Calculated properties

1. hexagonal NbNaS<sub>2</sub> (P-6m2, no. 187): r2SCAN+rVV10 calculated minimum direct band gap 1.55 eV
2. orthorhombic GaNaCs<sub>2</sub>As<sub>2</sub> (Ibam, no. 72): PBE crystallographic density D<sub>x</sub> 4.27 g cm⁻³, ΔE vs. competing phases -37 meV per atom, E<sub>coh</sub> 2.35 eV/atom
3. orthorhombic TaCsN<sub>2</sub> (Pnma, no. 62): PBE crystallographic density D<sub>x</sub> 6.48 g cm⁻³, ΔE vs. competing phases -210 meV per atom, E<sub>coh</sub> 5.77 eV/atom
4. triclinic Cu<sub>2</sub>BiLaS<sub>4</sub> (P-1, no. 2): PBE magnetic moment 0.00 μB/atom
5. Cu(OH)F (P21/c): r2SCANh heat of formation -1.36 eV/atom
6. Zn3H2Cl4 (Fdd2): r2SCAN cell volume per atom 24.7 Å^3/atom
7. triclinic CrCa<sub>2</sub>Cl<sub>6</sub> (P-1, no. 2): r2SCAN+rVV10 heat of formation -2.33 eV/atom
8. hexagonal SrBaK<sub>2</sub>As<sub>2</sub> (P-6m2, no. 187): DD-RSH-CAM with spin-orbit coupling calculated band gap 1.37 eV
9. rhombohedral ScNi<sub>2</sub>SbO<sub>6</sub> (R3, no. 146): r2SCAN largest atom-resolved magnetic moment 1.61 Bohr magnetons, magnetisation μ<sub>0M</sub> 0.00 T, FM stabilisation energy against the most favourable competing order -26 meV per magnetic atom [experiment: ordered moment 1.87 μB (for Ni, in a helical model with equal moments, at 1.7 K, by neutron diffraction, on a powder)]
10. trigonal ZrLi<sub>2</sub>F<sub>6</sub>: r2SCAN+rVV10 calculated minimum direct band gap 7.57 eV
11. trigonal W<sub>2</sub>Mn<sub>3</sub>O<sub>12</sub> (P-3, no. 147): PBE calculated minimum direct band gap 1.22 eV
12. tetragonal RhYSi (I4<sub>1</sub>md, no. 109): r2SCAN cell volume per atom 19.6 Å^3/atom